{"compound": "MgGeO3", "space_group": "P-31c, no. 163", "method": "r2SCAN", "magnetic moment [μB/atom]": 0.00}
{"compound": "iron selenide Fe3Se4", "space_group": "Fd-3m, no. 227", "observed": "Fe3Se4 (C2/m): saturation moment per atom 0.1671 μB (powder, experimental value quoted from Tewari 2020)", "method": "r2SCAN", "magnetic moment [μB/atom]": 0.55}
{"compound": "KAgIn2S4", "space_group": "I-42m", "method": "PBEsol", "magnetic moment [μB/atom]": 0.00}
{"compound": "barium gallium nitride Ba3GaN3", "space_group": "P63/m, no. 176", "method": "r2SCAN", "magnetic moment [μB/atom]": 0.00}
{"compound": "intermetallic Rh2CoAl", "space_group": "Fm-3m, no. 225", "method": "r2SCAN", "magnetic moment [μB/atom]": 0.77}
{"compound": "mercury cadmium zinc selenide Hg2CdZnSe4", "space_group": "I-4, no. 82", "method": "r2SCAN+rVV10", "magnetic moment [μB/atom]": 0.00}
{"compound": "gallium aluminum oxide Ga2Al4O9", "space_group": "P-3c1, no. 165", "method": "r2SCAN", "magnetic moment [μB/atom]": 0.00}
{"compound": "intermetallic Pd2GaSn3", "space_group": "Pcca, no. 54", "method": "r2SCAN", "magnetic moment [μB/atom]": 0.00}